At the SevenNet-l3i5 (machine-learned potential) level, La3CoSn in Pm-3m (+1.6% biaxial strain in the (111) plane) shows a minimum optical phonon frequency ω_min at the Γ point (imaginary modes negative) of 35.87 1/cm. According to DFT (r2SCAN), BeMg₃STe₃ in R3m has an average electron effective mass of 0.28 m0. According to SevenNet-0 (machine-learned potential), Nb₉Fe₂Ru in C2/m ((001) biaxial strain, ε = +1%) has a minimum optical phonon frequency ω_min at the Γ point (imaginary modes negative) of 25.81 1/cm. At the DFT (LDA) level, Cu4MnSe4 in I-42m (at 4 GPa) shows a total magnetic moment per atom of 0.3 μB/atom. According to SG4, Sc₃Ru₂Tl in P4/mmm (in the unit cell of Sc₃Ru₂Al) (remark: without LO-TO splitting) has a maximum zone-center phonon frequency (no LO-TO splitting) of 340 1/cm. According to DFT (r2SCAN), In₆NP₅ in Pmm2 (remark: without LO-TO splitting) has a maximum zone-center phonon frequency (no LO-TO splitting) of 499 1/cm. At the hybrid DFT (HSE06) level, RbLi₂Sb in Amm2 shows a theoretical electronic band gap of 1.1 eV. At the hybrid DFT (HSE06) level, AgAlO2 in Pna21 shows a theoretical electronic band gap of 2.4 eV. Experiment gives it a band gap of 2.95 eV (orthorhombic β). According to DFT (r2SCAN), Ba₂CuSeO₆ in Fm3̄m has a formation energy from the elements of -1.8 eV atom⁻¹. According to DFT (LDA), AlSb (aluminium antimonide) in P6₃/mmc ((0001) biaxial strain, ε = -2%) (remark: without LO-TO splitting) has a maximum zone-center phonon frequency (no LO-TO splitting) of 238 1/cm. As measured, unstrained AlSb (F-43m) has a highest zone-centre phonon of 319 cm⁻¹ (infrared reststrahlen reflectivity). According to HISS, Ga₂Al₃Bi₅ in I4̄m2 (in the unit cell of Ga₂Al₃Sb₅) has a theoretical min. direct gap of 0.660 eV. At the PET-MAD-S 1.6 (machine-learned potential) level, V₆MoW₃ in Amm2 shows a GH of 55.92 GPa, a modulus of elasticity (Hill average) of 152.3 GPa, a Poisson's ratio νH in the Hill approximation of 0.362, a longitudinal sound speed in the polycrystalline material of 4.856 km s⁻¹, a polycrystalline transverse sound velocity of 2.257 km s⁻¹ and a Debye temperature (elastic) of 310.9 K.